DFT results

## Al4C2Sn (R3m)
r²SCAN results
mean atomic volume: 15 A^3/atom

## Pt5NiGe3Si (Amm2), strained +0.75% in shear between [010] and [100]
GGA-PBEsol results
N(E) within ~0.2 eV of E_F: 0.407 states/eV per atom
strain energy: 0.168 meV per atom
shear stress: 0.468 GPa

## TaVO4 (P-421m), constrained to the TaNbO4 lattice
GGA-PBEsol results
N(E) within ~0.4 eV of E_F: 0.372 states/eV per atom
DOS spin polarization near E_F: 89.45 %

## α-Ge3N4, (0001) in-plane biaxial strain of -0.8%
r²SCAN results
mean atomic volume: 12 A^3/atom

## Al2B3N4P (Imm2)
MACE-MPA-0+D3(BJ) (machine-learned potential) results
θ_D^el: 956.0 K

## Ti3MoSi3Ge (Pm), -2% biaxial strain in the (001) plane
GGA-PBE results
N(E) within ~0.2 eV of E_F: 0.572 states/eV per atom

## ordered PbS0.9Se0.1 (C2/m), [001] axis strained uniaxially by +3%
r²SCAN results
strain energy: 4.668 meV per atom
uniaxial stress (tension positive): 1.861 GPa

## ordered Sn0.25Si0.75C (P3m1), +3% equibiaxial strain in (0001), other strain components zero
GW (G₀W₀@PBE) results
theoretical energy gap: 2.0 eV

## Bi7Sb (R3m), +1% uniaxial strain along [0001]
MACE-MPA-0 (machine-learned potential) results
mean atomic volume: 37 A^3/atom

## SrSc2HfO6 (R32)
MACE-MPA-0 (machine-learned potential) results
remark: without LO-TO splitting
highest Γ-point phonon frequency: 711 1/cm

## Mo6GaAs (Pm-3)
PET-OMAD-S (machine-learned potential) results
G_VRH: 123.8 GPa
Young's modulus (Voigt–Reuss–Hill average): 316.3 GPa
elastic tensor component C11: 454.5 GPa
elastic tensor component C12: 127.0 GPa
elastic tensor component C44: 102.6 GPa

## PbIBr (P4/nmm)
GGA-PBE results
wavenumber of the lowest-lying optical phonon at the Brillouin zone centre (negative if imaginary): -25.31 1/cm
average high-frequency dielectric constant: 6.454
long-wavelength index of refraction (isotropic average): 2.541

## Mg10TlGa (C2), -3% biaxial strain in the (001) plane
LAK results
N(E) within ~0.4 eV of E_F: 0.341 states/eV per atom
average in-plane stress (tensile positive): -2.299 GPa

## Pd2InSb (Pmma), (010) in-plane biaxial strain of -1%
GGA-PBEsol results
theoretical energy gap: 0.0 eV

## NaNO3 (R3m)
GGA-PBE results
remark: doubtful
hole effective mass (harmonic mean over directions): 2.465 mₑ

## Fe3Ni3C2 (C2)
PET-OMat-S (machine-learned potential) results
G_VRH: 80.84 GPa
Young's modulus (Voigt–Reuss–Hill average): 215.6 GPa

## CaMnO3 (I4/mcm)
GGA-PBEsol results
magnetic moment: 0.0 μB/atom

## TiSi2O6 (C2), -0.5% biaxial strain in the (100) plane
HSE results
theoretical energy gap: 6.0 eV

## ScMo2Cr (P2/m), (100) in-plane biaxial strain of -2%
GGA-PBEsol results
a: 2.816 Å
b-axis length: 4.222 Å
length of lattice vector c: 5.110 Å
ρ: 8.014 g/cm3
mean nearest-neighbor separation: 2.602 Å
shortest Cr–neighbor distance in the first coordination shell: 2.578 Å

## Hf2Zr2CN2 (R3m)
PW91 results
theoretical energy gap: 0.0 eV

## Ca3BiPO8 (R3m)
GGA-PBE results
effective mass of electrons: 0.29 mₑ

## NiVAs2 (Pmn21), [100] axis strained uniaxially by +1.6%
GGA-PBEsol results
mean atomic volume: 14 A^3/atom

## FeAl (Pm-3m)
GGA-PBEsol results
E_f: -0.4 eV per atom
experiment: formation enthalpy = -50 kJ/mol (thermochemical measurement)

## Lu2TaNbO8 (Immm)
GGA-PBEsol results
mean atomic volume: 13 A^3/atom